AgCdAlTe3 (010) surface in Cm, monoclinic, 6.6 Å slab | HSE06 hybrid DFT | theoretical smallest valence-to-conduction band gap at the same k-point 1.962 eV
Pb2Cd2SnSe5 (010) surface in R-3m, rhombohedral, 8.4 Å slab | r2SCAN meta-GGA | theoretical smallest valence-to-conduction band gap at the same k-point 1.162 eV
Sc2S2BrI in Pmm2, orthorhombic, sheet, 1 ML | HSE06+D3 | theoretical smallest valence-to-conduction band gap at the same k-point 2.939 eV | hole effective mass (harmonic mean over directions) 0.359 m_0
GaAlNAs in Pmn21, (100) surface, 3.5 Å film | HISS | theoretical smallest valence-to-conduction band gap at the same k-point 3.307 eV
BaCdBiF (100) surface in P4/nmm, tetragonal, 4.6 Å slab | HISS+SOC | theoretical smallest valence-to-conduction band gap at the same k-point 0.775 eV
WMoS4 in Cm | DFT-LDA | theoretical smallest valence-to-conduction band gap at the same k-point 1.610 eV [expt.: WMoS4 (alloy, P63/mmc): smallest direct gap = 1.85 eV (photoluminescence)]
Sn2GeSe6 in C2/m, monoclinic | r2SCAN meta-GGA | theoretical smallest valence-to-conduction band gap at the same k-point 0.594 eV
Mg3SSe2 (100) surface in Immm, orthorhombic, 9.5 Å slab | HSE06 hybrid DFT | theoretical smallest valence-to-conduction band gap at the same k-point 1.905 eV
Na3H2I in Immm, orthorhombic | HISS | theoretical smallest valence-to-conduction band gap at the same k-point 5.448 eV | hole effective mass (harmonic mean over directions) 1.288 m_0
Ga6Te4SeS in Cm, monoclinic, sheet, N = 2 layers | DFT-LDA | theoretical smallest valence-to-conduction band gap at the same k-point 1.284 eV
CdClI in P21/m, monoclinic, sheet, N = 3 layers | DFT-LDA | theoretical smallest valence-to-conduction band gap at the same k-point 2.367 eV
Bi2Sb4S4Te5 in Cm, monoclinic, sheet, N = 2 layers | HSE06+D3(BJ) | theoretical smallest valence-to-conduction band gap at the same k-point 0.691 eV | hole effective mass (harmonic mean over directions) 2.890 m_0
CsRbO (11-20) surface in R3m, rhombohedral, 6.2 Å slab | HSE06 hybrid DFT | theoretical smallest valence-to-conduction band gap at the same k-point 1.529 eV
zirconium diselenide in P-6m2, hexagonal | DFT-LDA (remark: doubtful: the gap is so narrow that the bands may be crossed or inverted) | theoretical smallest valence-to-conduction band gap at the same k-point 0.907 eV [expt.: ZrSe2 (P-3m1): smallest direct gap = 1.61 eV]
KBiSe2 in R3m, rhombohedral | HSE06 hybrid DFT | theoretical smallest valence-to-conduction band gap at the same k-point 2.112 eV [expt.: KBiSe2 (alloy, Fm-3m): band gap = 0.84 eV (diffuse reflectance)]
Cs2RbScF6 (110) surface in Fm-3m, cubic, 13.2 Å slab | HISS+SOC | theoretical smallest valence-to-conduction band gap at the same k-point 8.166 eV